First-principles data

| formula | symmetry | system | theory | computed energy band gap [eV] | measured |
|---|---|---|---|---|---|
| Bi4SeTe5 | R-3m | - | DFT (r2SCAN) | 0.55 | - |
| SnSi3 | Pmn21 | - | hybrid DFT (HSE06) | 0.70 | - |
| CuPd$_2$Pt | Cmmm, No. 65 | - | MS-PBEl | 0.00 | - |
| MgTe$_6$Zn$_5$ | P$\bar{3}$1m, No. 162 | - | DFT (r2SCAN) | 0.00 | - |
| AuPSe$_4$ | P$\bar{1}$, No. 2 | - | HSE06+D3(BJ) | 1.51 | - |
| Hf$_2$Nb$_2$Zn | I4/mmm, No. 139 | - | HSE12+SOC | 0.00 | - |
| delafossite AgAlO2 | R-3m | +0.8% biaxial strain in the (0001) plane | OFR2 | 1.59 | unstrained AgAlO2 (3-layer polytype, R-3m): band gap 3.2 eV (powder, diffuse reflectance) |
| body-centered cubic F$_6$Te | - | - | DD-RSH-CAM | 13.34 | - |
| As$_4$Ge$_3$ | P$\bar{4}$3m, No. 215 | with the lattice vectors of Sn$_3$As$_4$ | hybrid DFT (HSE06) | 0.34 | - |
| Ge$_3$Si$_{11}$ | R3m, No. 160 | +0.8% strain applied along the [1$\bar{1}$00] axis | DFT-LDA | 0.38 | - |
| RuSi | Cmcm | on the lattice of PtSi | PBEsol+DMFT | 0.00 | unstrained RuSi (P213): band gap 0.31 eV (activated resistivity) |
| VTi2Se4Te2 | C2/m | - | hybrid DFT (HSE06) | 0.00 | - |
| LiO$_4$Re | I$\bar{4}$, No. 82 | - | hybrid DFT (HSE06) | 5.77 | - |
| Al$_3$Ni$_2$Pt | P4/mmm, No. 123 | - | HSEsol | 0.00 | - |
| Ba3LaO4 | C2/m | -4.5% biaxial strain in the (001) plane, other dimensions held | WC | 0.00 | - |
| KPN2 | Fd-3m | - | PBEsol0 | 4.47 | - |
| Ti2Ir2NiCuAl2 | P-4m2 | - | hybrid DFT (HSE06) | 0.00 | - |
| CuGa$_3$Ni$_2$ | P$\bar{3}$m1, No. 164 | - | hybrid DFT (HSE06) | 0.00 | - |
| CoGeTi | P6$_3$/mmc, No. 194 | - | hybrid DFT (HSE06) | 0.00 | - |
| Al$_4$CuMo | R$\bar{3}$m, No. 166 | - | hybrid DFT (HSE06) | 0.00 | - |
| AgO$_4$VZn | I$\bar{4}$, No. 82 | - | HISS | 4.81 | - |
| HgMg$_4$S$_2$Se$_3$ | R3m, No. 160 | - | hybrid DFT (HSE06) | 1.69 | - |
| C$_6$CdCs$_2$FeN$_6$ | Fm$\bar{3}$m, No. 225 | under 4 GPa pressure | DFT-LDA | 4.10 | - |
| ordered GaP$_{0.4}$Sb$_{0.6}$ | Imm2, No. 44 | with the lattice vectors of In$_5$P$_2$Sb$_3$ | DFT (r2SCAN) | 0.00 | GaP0.4Sb0.6 (alloy, zinc blende, F-43m): band gap 1.04 eV (film, 300 K, spectroscopic ellipsometry) |